DFT results

Crystal	Symmetry	System	observed	Functional	Volume [Å^3/atom]
ordered PbS0.4Se0.6	Immm	under an applied pressure of 0.5 GPa	-	MACE-MPA-0 (machine-learned potential)	28.8
ordered Al0.5Ga0.5P0.25As0.75	R3m	-	-	GFN1-xTB (tight binding)	22.6
Na4AsBr	I4/mmm	under biaxial strain of -1% in the (001) plane	-	DFT (PBE)	28.5
C54 TiSi2	Fddd	uniaxially strained by -1% along [010]	unstrained TiSi2 (Fddd): volume = 14.14 Å³/atom (diffraction)	DFT (LDA)	13.4
CdHgS2	P3m1	-	-	DFT (PBE)	26.6
NaZnP	P4/nmm	-	-	DFT (PBEsol)	18.3
PbHgS2	I4/mcm	-	-	PET-OMat-S (machine-learned potential)	23.5
high-temperature LaIr2Si2	-	uniaxially strained by +1% along [001]	unstrained LaIr2Si2 (I4/mmm): volume = 17.18 Å³/atom (diffraction)	PET-MAD-S 1.6 (machine-learned potential)	17.7
ordered Sc0.75In0.25N	R-3m	-	-	PET-MAD-S 1.6 (machine-learned potential)	11.6
Cu3TaSe3S	R3m	under biaxial strain of +0.5% in the (11-20) plane	-	PET-OMAD-S (machine-learned potential)	21.6
ZrSi2O6	C2	-	-	PET-OMAD-S (machine-learned potential)	15.7
TiZr2O6	Immm	at 7.5 GPa	-	rigid-ion Morse (force field)	10.4
monoclinic AlNbO4	C2/m	-	-	PET-OMAD-S (machine-learned potential)	11.8
BiSbTe2	P3m1	-	-	PET-OMat-S+D3(BJ) (machine-learned potential)	32.6
ordered Hf0.75Zr0.25O2	P-4m2	under biaxial strain of -0.5% in the (100) plane	-	PET-MAD-S 1.6 (machine-learned potential)	11.1
Y2TaNbO8	P2	at 8 GPa	-	DFT (LDA)	11.2